Computed values

Formula, Symmetry, System, Theory, Mean atomic volume [Å^3/atom], observed
AgNi4Se8, "F-43m, cubic", uniaxial strain ∥ [111]: +0.8%, PET-OMAD-S (machine-learned potential), 20, -
SrTi2HfO6, P4/mmm, -, LDA, 11, -
NiCr2B2, "Immm, orthorhombic", -, MACE-MPA-0 (machine-learned potential), 9, -
chalcopyrite AgGaS2, I-42d, +3.6% biaxial strain in the (100) plane, PBEsol, 21, unstrained AgGaS2 (I-42d): volume 21.15 Å³/atom (diffraction)
AlGaPAs, "Pmm2, orthorhombic", -, PBEsol, 22, -
Sr2CaIrS6, P21/c, -, r²SCAN, 23, -
Sn4Ni8CaSr, "I422, tetragonal", +0.8% (110) biaxial strain, PET-OMat-S (machine-learned potential), 17, -
ZrVGe, I4/mmm, -, r²SCAN, 17, -